First-principles data

PET-MAD-S 1.6 (machine-learned potential) predicts that GaAl3O6 (space group R3, #146) has a mean atomic volume of 8.8 Å³ per atom.
MACE-MPA-0 (machine-learned potential) gives ScInGa2O6 (space group R3, #146) (-3.6% [1-100] uniaxial strain) a mean atomic volume of 11.1 Å³ per atom.
r²SCAN predicts that β-quartz GeO2 (space group P6222) has a mean atomic volume of 16.4 Å³ per atom. As measured, GeO2 (P42/mnm) has a volume of 9.22 Å³/atom (diffraction).
PBE gives Li6CdCl8 (space group Fm-3m) a mean atomic volume of 19.1 Å³ per atom.
PET-OMAD-S (machine-learned potential) predicts that Cd2TeS (space group P-4m2, #115) has a mean atomic volume of 29.2 Å³ per atom.
rVV10 predicts that Sn2SSe (space group Pmn2_1, #31) has a mean atomic volume of 27.4 Å³ per atom.
LDA gives tantalum(III) nitride (space group P-62m, #189) (under biaxial strain of -3% in the (0001) plane) a mean atomic volume of 10.5 Å³ per atom. In the lab, unstrained TaN (P-62m) shows a volume of 11.34 Å³/atom (diffraction).
PBEsol predicts that Sn3Ge3N8 (space group Pm, #6) (under biaxial strain of -2.25% in the (001) plane) has a mean atomic volume of 13.7 Å³ per atom.
PBE predicts that delafossite PdCoO2 (space group R-3m, #166) (-3% [1-100] uniaxial strain) has a mean atomic volume of 10.5 Å³ per atom.
SevenNet-l3i5 (machine-learned potential) gives TlAuNP (space group R3m, #160) (at a pressure of 3 GPa) a mean atomic volume of 18.8 Å³ per atom.
non-SCC DFTB (tight binding) gives alpha-quartz silicon(IV) oxide (-1.5% [1-100] uniaxial strain) a mean atomic volume of 12.1 Å³ per atom. As measured, unstrained SiO2 (P3121) has a volume of 12.58 Å³/atom (diffraction).
r²SCAN predicts that In2O3 (space group P-4m2) has a mean atomic volume of 14.1 Å³ per atom. As measured, In2O3 (R-3c) has a volume of 12.61 Å³/atom (diffraction).
PBEsol gives AuTe2I (space group Pmma, #51) (under biaxial strain of -2% in the (001) plane) a mean atomic volume of 29.3 Å³ per atom. In experiments on unstrained AuTe2I (Pmma), the volume is 30.24 Å³/atom (diffraction).
MACE-MPA-0 (machine-learned potential) predicts that GaAl2B3P6 (space group P3m1) has a mean atomic volume of 15.9 Å³ per atom.
RPBE predicts that zinc blende SiGe (space group F-43m, #216) has a mean atomic volume of 22.9 Å³ per atom.
PBE predicts that K5AgS3 (space group P-62m, #189) (under biaxial strain of +1.5% in the (0001) plane) has a mean atomic volume of 34.5 Å³ per atom.
GFN1-xTB (tight binding) gives GeSi2N4 (space group Pm, #6) (under biaxial strain of -1.5% in the (010) plane) a mean atomic volume of 11.6 Å³ per atom.
EAM (force field) predicts that MoAl5 (space group R-3c, #167) (remark: doubtful: it relaxed to a cell whose proportions differ from the given one's by over 8%) has a mean atomic volume of 17.0 Å³ per atom. Measurements on it find a volume of 15.47 Å³/atom (diffraction).
PBE+D4 gives Rb2NaBiF6 (space group P4/mmm, #123) a mean atomic volume of 20.2 Å³ per atom. In experiments on Rb2NaBiF6 (Fm-3m), the volume is 18.24 Å³/atom (diffraction).
r²SCAN predicts that Sr3Hf2ZrO9 (space group P4/mmm, #123) has a mean atomic volume of 14.0 Å³ per atom.
PET-MAD-S 1.6 (machine-learned potential) gives SrTi2PbO6 (space group P4/mmm, #123) (at a pressure of 2 GPa) a mean atomic volume of 11.9 Å³ per atom.
SevenNet-l3i5 (machine-learned potential) predicts that Fe2CoGa (space group Fm-3m) has a mean atomic volume of 12.0 Å³ per atom. Experiment gives Fe2CoGa (Fm-3m) a volume of 11.99 Å³/atom (diffraction).
PBEsol gives Pb3Si3WO12 (space group R3, #146) a mean atomic volume of 16.4 Å³ per atom.
LDA gives dimercury oxide (space group Pn-3m, #224) (at a pressure of 0.5 GPa) a mean atomic volume of 21.7 Å³ per atom.